Task: estimate the DFT (PBEsol) result for trigonal ZnNbF₆(112̄0) surface in P312 (10.0 Å thick layer).
Answer: WF 4.9 eV

Q: What does r²SCAN+rVV10 give for a neutral oxygen interstitial in orthorhombic ScNiNO in Pmmm (pure-element reservoirs, 32-atom supercell) (remark: doubtful: it includes the strain energy of another functional's geometry)?
A: The formation energy is 0.7 eV.

Task: estimate the HISS result for tetragonal Fe₈Si(101) surface in I4/mmm (9.3 Å thick layer).
Answer: D(E) averaged from about 0.2 eV below to about 0.2 eV above E_F 0.280 states/eV per atom, spin polarization around the Fermi energy -10.85 % and maximum site-projected spin moment 3.184 μ_B

Q: What does HSE06 hybrid DFT give for the neutral copper vacancy in tetragonal Pt₂CuGa in I4/mmm (pure-element reservoirs, 32-atom supercell) (remark: doubtful: it includes the strain energy of another functional's geometry)?
A: The formation energy is 0.8 eV.

Q: What does r²SCAN+D3(BJ) give for a neutral silver interstitial in orthorhombic Ca₅Ag₃ in Fmmm (32-atom simulation cell)?
A: The D(E) averaged from about 0.4 eV below to about 0.4 eV above E_F is 0.628 states/eV per atom.

Task: estimate the HSE06 hybrid DFT result for a magnesium-for-zinc substitution in monoclinic La₂PdZn in P2₁/m (substituted fraction x = 1/8).
Answer: ΔE_sub 0.7 eV

Q: What does AM05+U give for a zirconium-for-titanium substitution (site 2 of 3) in monoclinic SrPb₂Ti₃O₉ in Pm (substituted fraction x = 1/6)?
A: The calculated largest spacing between adjacent energy levels near the Fermi level is 2.753 eV and the calculated occupied-unoccupied gap is 2.753 eV.

Task: estimate the r2SCAN meta-GGA result for neutral antisite zinc on the germanium sublattice (3-fold site) in trigonal CaZnGe in P31m (pure-element reservoirs, 27-atom supercell).
Answer: formation energy 1.4 eV

Q: What does DFT-LDA give for N substituting for O (site 2 of 6) in MoW2O8 in Amm2 (12.5% N)?
A: The D(E) averaged from about 0.4 eV below to about 0.4 eV above E_F is 0.127 states/eV per atom.

Task: estimate the r2SCAN meta-GGA result for monoclinic VCr₅Mo in P2₁/m.
Answer: D(E) averaged from about 0.4 eV below to about 0.4 eV above E_F 0.600 states/eV per atom and ΔE_mix vs. R3̄m VMo₆ and R3̄m VCr₆ 42.29 meV/atom

Task: estimate the rVV10 result for alpha-MoO3 in Pnma.
Answer: calculated largest spacing between adjacent energy levels near the Fermi level 1.844 eV and calculated occupied-unoccupied gap 1.844 eV
As measured, MoO3 (Pnma) has a band gap of 3.2 eV (orthorhombic alpha-MoO3).

Q: What does r2SCAN meta-GGA give for tetragonal SrLa₄Se₅(110) surface in I4/mmm (9.1 Å thick layer)?
A: The specific surface energy is 0.5 J/m2.

Q: What does LAK give for a neutral interstitial boron atom in trigonal Mg₃RhAl₃Si₂ in P31m (54-atom simulation cell)?
A: The D(E) averaged from about 0.4 eV below to about 0.4 eV above E_F is 0.283 states/eV per atom.

Task: estimate the DFT (PBEsol) result for the (11-20) surface of In4PAs3 in R-3m (4.0 Å film).
Answer: specific surface energy 0.5 J/m2

Q: What does r2SCAN meta-GGA give for tetragonal MgTi₂Mo(110) surface in P4/mmm (11.4 Å thick layer)?
A: The mean distance to the closest neighbouring atom is 2.692 Å, the z_max − z_min of the slab's atomic positions is 9.243 Å and the shortest interatomic contact is 2.557 Å.

Task: estimate the SevenNet-0 (machine-learned potential) result for YHfN2 in R-3m.
Answer: lowest optical phonon frequency at Γ (imaginary shown as negative) 112.4 1/cm

Q: What does mBJ give for monoclinic ordered AlTa₀.₅Nb₀.₅O₄ in P2?
A: The lowest photon energy hν with α ≥ 10 μm⁻¹ is 4.556 eV, the R(589 nm) is 12.46 %, the index of refraction n for 589 nm light is 2.091, the Im(ñ) at 589 nm is 0.000, the index of refraction n for 193 nm light is 2.215 and the Im(ñ) at 193 nm is 1.022.

Q: What does DFT (PBEsol) give for triclinic Ta₃W₂Mo₂(001) surface in P1̄ (11.9 Å thick layer)?
A: The specific surface energy is 3.5 J/m2.

Task: estimate the HSE06 hybrid DFT result for AgInSO in P2/m (remark: doubtful: the cell's symmetry or starting geometry may have kept it from a lower structure).
Answer: calculated bandgap energy 0.9 eV

Q: What does r2SCAN meta-GGA give for trigonal Y₃Sb₂S(101̄0) surface in P3̄m1 (3.6 Å thick layer)?
A: The mean distance to the closest neighbouring atom is 2.836 Å, the z_max − z_min of the slab's atomic positions is 3.883 Å and the shortest interatomic contact is 2.770 Å.

Task: estimate the DFT (PBEsol) result for tetragonal Hf₄TiN₄ in I4/m.
Answer: E_f -1.8 eV/atom

Q: What does r²SCAN+SOC give for the neutral tantalum vacancy (site 1 of 2) in trigonal TaWC in P3̄m1 (pure-element reservoirs, 48-atom supercell) (remark: doubtful: it includes the strain energy of another functional's geometry)?
A: The formation energy is 4.5 eV.

Task: estimate the HSE06 hybrid DFT result for the neutral platinum vacancy in orthorhombic La₂RhPtZn₄ in Amm2 (pure-element reservoirs, 32-atom supercell) (remark: doubtful: it includes the strain energy of another functional's geometry).
Answer: formation energy 2.2 eV

Q: What does DFT (PBEsol) give for tetragonal V₄AgS₈(001) surface in I4̄m2 (14.4 Å thick layer)?
A: The specific surface energy is 0.3 J/m2.